{"formula": "Al2InNSb2", "sg": "Imm2, No. 44", "xc": "PBEsol", "cell volume per atom [Å³/atom]": 23}
{"formula": "AgAl4In2Li5Se12", "sg": "I-4, No. 82", "xc": "r²SCAN", "cell volume per atom [Å³/atom]": 24}
{"formula": "FeO4Ta", "sg": "F222, No. 22", "xc": "r²SCAN", "cell volume per atom [Å³/atom]": 12}
{"formula": "C2FeLaMo", "sg": "I-4m2, No. 119", "xc": "PBEsol", "cell volume per atom [Å³/atom]": 13}
{"formula": "ScHfZr2N", "sg": "P4/mmm", "xc": "PET-MAD-S 1.6 (machine-learned potential)", "cell volume per atom [Å³/atom]": 19}
{"formula": "ordered CdS0.8Se0.2", "sg": "Cm, No. 8", "case": "+4.5% [010] uniaxial strain", "xc": "PBEsol", "cell volume per atom [Å³/atom]": 26}
{"formula": "CdS2SeTeZn3", "sg": "Pmm2, No. 25", "xc": "HSE06", "cell volume per atom [Å³/atom]": 24}
{"formula": "BrFr6IO2", "sg": "P-6m2, No. 187", "xc": "r²SCAN", "cell volume per atom [Å³/atom]": 42}
{"formula": "CaPd2Zr2", "sg": "I4/mmm, No. 139", "xc": "rev-vdW-DF2", "cell volume per atom [Å³/atom]": 23}
{"formula": "CoGaHfOs", "sg": "F-43m, No. 216", "xc": "LDA", "cell volume per atom [Å³/atom]": 14}
{"formula": "D022 Ni3V", "case": "+1.5% equibiaxial strain in (001)", "experiment": "unstrained Ni3V (I4/mmm): volume 11.31 Å³/atom (diffraction)", "xc": "HSEsol", "cell volume per atom [Å³/atom]": 11}
{"formula": "CdCuAg4", "sg": "C2/m", "xc": "r²SCAN", "cell volume per atom [Å³/atom]": 17}